Simulation summary

PBE+U predicts that O₈SrV₄ (C2/m) has a lattice constant a of 10.51 Å, a lattice constant b of 5.915 Å, a lattice constant c of 6.975 Å and a β of the conventional cell of 120.6 °.
PBEsol predicts that Cu4MgSn (P-6m2) (at 10 GPa) has a lattice constant a of 4.245 Å, a lattice constant c of 5.089 Å, a density of 8.306 g/cm³, a mean distance to the nearest neighbour of 2.459 Å and a mean distance from the Sn site to its 11 nearest neighbours of 2.646 Å.
rev-vdW-DF2 gives Se₃TeW₂ (P3m1) (under an applied pressure of 4 GPa) a lattice constant a of 3.314 Å, a lattice constant c of 12.79 Å, a density of 9.998 g/cm³, a mean distance to the nearest neighbour of 2.566 Å, a shortest distance from Te to its first shell of neighbours of 2.706 Å and a longest distance from Te to its first shell of neighbours of 2.706 Å.
PBE predicts that PtNi3Ge2Si2 (Pm) (-1.5% uniaxial strain along [001]) has a lattice constant a of 5.375 Å, a lattice constant b of 3.508 Å, a lattice constant c of 5.833 Å, a density of 8.644 g/cm³, a mean distance to the nearest neighbour of 2.355 Å and a shortest distance from Ni to its first shell of neighbours of 2.321 Å.
r²SCAN gives InNi₂Ti (Fm-3m) a lattice constant a of 6.072 Å, a density of 8.310 g/cm³, a mean distance to the nearest neighbour of 2.629 Å, a shortest distance from In to its first shell of neighbours of 2.629 Å and a longest distance from In to its first shell of neighbours of 2.629 Å. As measured, it has a = 6.098 Å (X-ray diffraction).
PBE gives Na2AgCuO4 (Amm2) (+1% biaxial strain in the (100) plane) a lattice constant a of 5.653 Å, a lattice constant b of 3.774 Å, a lattice constant c of 11.25 Å, a density of 3.892 g/cm³, a mean distance to the nearest neighbour of 2.017 Å and a shortest distance from Na to its first shell of neighbours of 2.373 Å.
PBE+D3(BJ) predicts that MoNbS₄ (P-6m2) (under biaxial strain of +3% in the (0001) plane) has a lattice constant a of 3.323 Å, a lattice constant c of 11.89 Å, a density of 4.632 g/cm³, a mean distance to the nearest neighbour of 2.457 Å, a shortest distance from S to its first shell of neighbours of 2.441 Å and a longest distance from S to its first shell of neighbours of 2.473 Å.
PBEsol predicts that Y2PtPdBi2 (R3m) has a lattice constant a of 4.692 Å, a lattice constant c of 22.95 Å, a density of 10.22 g/cm³, a mean distance to the nearest neighbour of 2.862 Å, a shortest distance from Y to its first shell of neighbours of 2.861 Å and a longest distance from Y to its first shell of neighbours of 2.878 Å.
PBE predicts that CuAu-ordered AsGa₂P has a lattice constant a of 3.977 Å, a lattice constant c of 5.624 Å, a density of 4.581 g/cm³, a mean distance to the nearest neighbour of 2.421 Å, a shortest distance from P to its first shell of neighbours of 2.406 Å and a longest distance from P to its first shell of neighbours of 2.406 Å.
PBEsol predicts that Au₃Cu₅Sn₈ (Pm) has a lattice constant a of 7.255 Å, a lattice constant b of 4.215 Å, a lattice constant c of 10.39 Å, a density of 9.709 g/cm³, a mean distance to the nearest neighbour of 2.611 Å and a β of the conventional cell of 90.08 °.
PBE predicts that C₃TaZr₂ (I4/mmm) has a lattice constant a of 3.273 Å, a lattice constant c of 13.86 Å, a density of 8.934 g/cm³ and a mean distance to the nearest neighbour of 2.269 Å.
r²SCAN predicts that Sr2HfTiO6 (P4/mmm) (at 6 GPa) has a lattice constant a of 3.986 Å, a lattice constant c of 7.910 Å, a density of 6.575 g/cm³, a mean distance to the nearest neighbour of 2.117 Å, a shortest distance from Hf to its first shell of neighbours of 1.993 Å and a longest distance from Hf to its first shell of neighbours of 2.051 Å.
PBEsol gives NbTa₂ (P-3m1) a lattice constant a of 4.637 Å, a lattice constant c of 2.838 Å, a density of 14.29 g/cm³ and a mean distance to the nearest neighbour of 2.822 Å.
rev-vdW-DF2 predicts that Ge4SSe3 (Pm) (-3% biaxial strain in the (001) plane) has a lattice constant a of 4.242 Å, a lattice constant b of 3.726 Å, a lattice constant c of 11.03 Å, a density of 5.328 g/cm³, a mean distance to the nearest neighbour of 2.526 Å and a shortest distance from Ge to its first shell of neighbours of 2.444 Å.
PBE gives cubic perovskite BaO₃Ti (under an applied pressure of 6 GPa) a lattice constant a of 3.987 Å, a density of 6.109 g/cm³, a mean distance to the nearest neighbour of 2.159 Å, a shortest distance from Ba to its first shell of neighbours of 2.819 Å, a longest distance from Ba to its first shell of neighbours of 2.819 Å and a change in volume of -3.376 %. Experiment gives BaO3Ti (E2_1 (perovskite type), Pm-3m) at ambient pressure a = 3.98 Å (listed as cubic, diffraction). Experiment gives BaO3Ti (cubic, Pm-3m) at ambient pressure a density of 6.02 g/cm³.
PBEsol predicts that Pd (Fm-3m) has a lattice constant a of 3.873 Å, a density of 12.16 g/cm³ and a mean distance to the nearest neighbour of 2.739 Å. When it is measured, a = 3.89 Å (fcc) and the density is 11.97 g/cm³ (fcc, 293 K).